Simulation summary

According to LAK, InSb-I (+1% uniaxial strain along [110]) has a mean atomic volume of 37.8 Å³/atom. In experiments on unstrained InSb (F-43m), the volume is 34.12 Å³/atom (diffraction).
At the SCAN level, NbVSi [P4/nmm, no. 129] shows a mean atomic volume of 14.7 Å³/atom.
At the r2SCAN+D4 level, BeTe [P42/mnm, no. 136] (+2% uniaxial strain along [110]) shows a mean atomic volume of 23.6 Å³/atom.
According to rVV10, AuS2Cl [C2221, no. 20] has a mean atomic volume of 25.1 Å³/atom.